DFT results

Co substituting for Pd in LaPdAl11 [C2/m] (1 in 4) was studied in DFT (PBEsol), where its average DOS within approximately ±0.4 eV of the Fermi level equals 0.444 states/eV per atom.

Within DFT (PBEsol), Ga3AlMn16Ti4 [P-43m] is found to have a magnetic moment of 0.0 μB/atom.

Within optB86b-vdW, mercury replacing cadmium in wurtzite cadmium telluride (1/18 substitution) (remark: doubtful: it includes the strain energy of another functional's geometry) is found to have a substitution energy of 0.6 eV.

Antimony replacing tantalum in TaSi2 (tantalum disilicide) [P3_112] (1/9 substitution) was studied in DFT (r2SCAN), where its average DOS within approximately ±0.4 eV of the Fermi level equals 0.291 states/eV per atom.

Al4NiPtRu2 [P4/mmm] was studied in HSE12, where its average DOS within approximately ±0.2 eV of the Fermi level equals 0.181 states/eV per atom.

Within HSEsol, a (010)-oriented surface of Fe2YLaCGe2 [Cm] (8.0 Å thick film) is found to have a magnetic moment of 0.6 μB/atom.

In the lab, HgS (F-43m) shows a volume of 25.05 Å³/atom (diffraction). HgS [Cmc21] was studied in DFT (r2SCAN), where its V/N equals 26 Å3/atom.

Measurements on Mg2GeO4 (spinel, Fd-3m) find an optical gap of 5.1 eV (film, spectroscopic ellipsometry). Within PBE0, lead replacing magnesium in γ-magnesium orthogermanate (1/16 substitution) is found to have a computed largest eigenvalue gap in the neighborhood of the Fermi level of 3.816 eV and a computed ε(lowest unoccupied) − ε(highest occupied) of 3.816 eV.